DFT results

At the optB88-vdW level, CuLa2N3 [Immm] shows a computed VBM–CBM gap of 0.00 eV.
At the HSE06+D3 level, C14H4S12 [P-1] (at 4 GPa) shows a volume per atom of 13.0 Å³ per atom. Experiment gives C14H4S12 (P-1) at ambient pressure a volume of 15.67 Å³/atom (292 K, diffraction).
According to PBEsol, Fe6Mn3Ni4Pd2 [P-1] (remark: doubtful) has a volume per atom of 11.0 Å³ per atom.
According to r2SCAN, AlBiGaN [P3m1] has a formation energy per atom of -0.10 eV per atom.
At the MACE-MPA-0 (machine-learned potential) level, As7In8Sb [I-42m] shows a bulk modulus K of 49 GPa.
According to vdW-DF2, MnFe5Co2 [Pmmm] (on the lattice of MnFe5Pd2) has a net spin moment of 2.46 μB per atom.
At the MS2 level, InLi2SScSe3 [P1] shows a computed direct gap Eg,dir of 2.875 eV.
At the HSE06 level, Ruddlesden-Popper O4SnSr2 [I4/mmm] (at 1.5 GPa) shows a length of lattice vector a of 4.042 Å, a c of 12.57 Å, a calculated density of 5.786 g/cm3, a mean nearest-neighbor separation of 2.136 Å, a minimum first-shell coordination distance d_min of Sr of 2.392 Å and a longest Sr–X distance (X = first-shell neighbor) of 2.392 Å. Measurements on O4SnSr2 (K2NiF4 type, I4/mmm) at ambient pressure find a = 4.052, c = 12.58 Å.
According to PET-OMAD-S (machine-learned potential), CoPSe [P21/c] (at 6 GPa) has a volume per atom of 13.9 Å³ per atom.
According to LDA, CoHf2Ni3Si4 [Cm] (+2.25% shear strain between [001] and [010]) has a near-Fermi-level density of states (DOS, window half-width ≈ 0.2 eV) of 0.679 states/eV per atom.
According to HSE06+D3(BJ), C22H12N2O2S [P-1] (at 1.5 GPa) (remark: doubtful) has an effective mass of electrons of 4.01 m₀.
According to r2SCAN, HgSe3Te3Zn5 [P3m1] has a strong-absorption onset (α = 10 μm⁻¹) of 2.800 eV, a R(589 nm) of 25.04 %, an index of refraction at 589 nm of 2.984, an extinction coefficient κ (λ = 589 nm) of 0.226, an index of refraction at 193 nm of 1.939 and an extinction coefficient κ (λ = 193 nm) of 2.215.
According to EAM (force field), AgCoCu2 [Pmm2] has a lowest ω_opt(Γ) (< 0 if imaginary) of 52.18 cm⁻¹.
According to SevenNet-0 (machine-learned potential), AgAlO2 [R-3m] (on the lattice of AgGaO2) has a stiffness matrix element C44 of 26.15 GPa, a ν_VRH of 0.299, an isotropic aggregate VP of 5.577 km/s, a transverse wave speed cT in a polycrystalline solid of 2.985 km/s and a Debye characteristic temperature from elastic data of 427.1 K.
At the PBEsol+DMFT level, O8Ti3V [Immm] (+1.5% biaxial strain in the (100) plane) shows a maximum dynamically screened moment of a d shell in the paramagnetic state of 0.959 Bohr magnetons and a largest instantaneous d-electron local moment of 1.538 Bohr magnetons.
According to PBEsol, Ti3MnFe2 [P4/mmm] (remark: doubtful) has a near-Fermi-level density of states (DOS, window half-width ≈ 0.2 eV) of 0.584 states/eV per atom and a largest local magnetic moment (spin contribution) of 0.456 Bohr magnetons.
According to r2SCAN, N2Sr3 [C2/m] (+1.5% uniaxial strain along [100]) has an effective mass of electrons of 0.26 m₀.
At the vdW-DF-cx level, AgIrO6Pt2 [R3] shows a computed VBM–CBM gap of 0.00 eV.
At the HSE06 level, NbPd12Sb2Zr [I4/mmm] shows a near-Fermi-level density of states (DOS, window half-width ≈ 0.4 eV) of 0.357 states/eV per atom.
At the LMBJ level, Hg2GaAlCl4 [Cm] shows an effective mass of electrons of 0.65 m₀.
According to MACE-MPA-0 (machine-learned potential), Ag2C2MgO6 [R-3] has a lowest ω_opt(Γ) (< 0 if imaginary) of 53.20 cm⁻¹.
At the PBE level, Fe2Ge3RuTi3 [Ima2] shows a net spin moment of 0.00 μB per atom.
According to PBEsol, Cd2Pb3S6Sn [P3m1] has a hole conductivity effective mass (directional harmonic mean) of 0.236 m₀.
According to r2SCAN+SOC, Ir2MgSn2 [P4/nmm] (remark: doubtful: it includes the strain energy of another functional's geometry) has a formation energy per atom of -0.16 eV per atom.